| Formula | Space group | System | Functional | Remark | Mean atomic volume [Å³ per atom] | experimental value |
|---|---|---|---|---|---|---|
| ordered WS0.25Se1.75 | Cm | -1.5% uniaxial strain along [100] | LDA | - | 19.1 | - |
| monoclinic indium monoselenide | C2/m | - | PET-OMat-S+D3(BJ) (machine-learned potential) | - | 25.3 | - |
| alpha-bismuth ferrite | - | - | CHGNet 0.3.0 (machine-learned potential) | - | 12.8 | volume 12.48 Å³/atom (diffraction) |
| TaIrCo2 | P4/mmm | - | LDA | - | 12.4 | - |
| Ba-122 (Ba122) | - | - | PBE | doubtful | 19.8 | volume 20.43 Å³/atom (293 K, diffraction) |
| Ga4PBi2Sb | I-42m | at 1.5 GPa | r²SCAN | - | 27.1 | - |
| Ca4HfN4 | P-1 | - | PET-OMat-S (machine-learned potential) | - | 17.1 | - |
| tetragonal tin monoxide | - | +1.5% biaxial strain in the (001) plane | PBE+D3(BJ) | - | 17.9 | unstrained SnO (P4/nmm): volume 17.48 Å³/atom (diffraction) |
| LaZrNO2 | Pmma | - | MACE-MPA-0 (machine-learned potential) | - | 14.7 | - |
| LaCoO2Se | Pmm2 | - | PBE | - | 16.2 | - |
| HfZrNb2O8 | Pmm2 | - | PBE | - | 11.1 | - |
| Ca2PbF6 | P-3m1 | - | PBE | - | 15.3 | - |
| orthorhombic SRO | - | -1% uniaxial strain along [001] | PBEsol | - | 11.8 | unstrained SrRuO3 (Pnma): volume 12.08 Å³/atom (diffraction) |
| FeSbS | P2_1/c | - | optB88-vdW | - | 17.3 | volume 16.63 Å³/atom (diffraction) |
| InB3N4 | P-6m2 | - | rVV10 | - | 12.7 | - |
| theta-alumina | C2/m | +1.6% biaxial strain in the (001) plane | PBE | - | 9.9 | unstrained Al2O3 (C2/m): volume 9.37 Å³/atom (diffraction) |
| Mg3SiO5 | R3m | - | SevenNet-l3i5 (machine-learned potential) | - | 11.1 | - |
| silica | Cmcm | +1% biaxial strain in the (100) plane | non-SCC DFTB (tight binding) | - | 17.7 | unstrained SiO2 (P3221): volume 12.56 Å³/atom (298 K, diffraction) |
| La2CH2 | I-4m2 | at 6 GPa | SevenNet-l3i5+D3(BJ) (machine-learned potential) | - | 21.3 | - |
| Ru4PbSi3 | R3 | - | PBE | - | 14.9 | - |
| orthorhombic platinum silicide | - | +1% biaxial strain in the (001) plane | PET-OMAD-S (machine-learned potential) | - | 15.0 | unstrained PtSi (Pnma): volume 14.79 Å³/atom (diffraction) |
| NbCoCu | Imma | -1.6% biaxial strain in the (001) plane | PBEsol | - | 12.6 | - |
| ZrSiC2 | P3m1 | - | PBE | - | 13.4 | - |
| B2 TiPt | - | at 3 GPa | PBEsol | - | 15.2 | TiPt (Pm-3m) at ambient pressure: volume 16.26 Å³/atom (diffraction) |
| CuAlW2O8 | P2 | - | SevenNet-0 (machine-learned potential) | - | 10.9 | - |
| Cd3ZnTe2Se2 | Pm | - | Stillinger-Weber (force field) | - | 29.4 | - |
| wurtzite zinc sulfide | P6_3mc | - | PBE | - | 20.2 | volume 19.81 Å³/atom (diffraction) |
| Sc3AlN4 | Pm-3m | - | r²SCAN | - | 10.7 | - |
| Ca2PdHgO4 | P4/mmm | - | LDA | - | 15.4 | - |
| Ba2ZrTiO6 | Pmm2 | at 6 GPa | PET-OMat-S+D3(BJ) (machine-learned potential) | - | 13.5 | - |
| LuLa4Sc3Si4 | C2/m | +1% uniaxial strain along [001] | PBEsol | - | 24.9 | - |
| CdMg3S3Te | P3m1 | - | PET-OMAD-S (machine-learned potential) | - | 25.5 | - |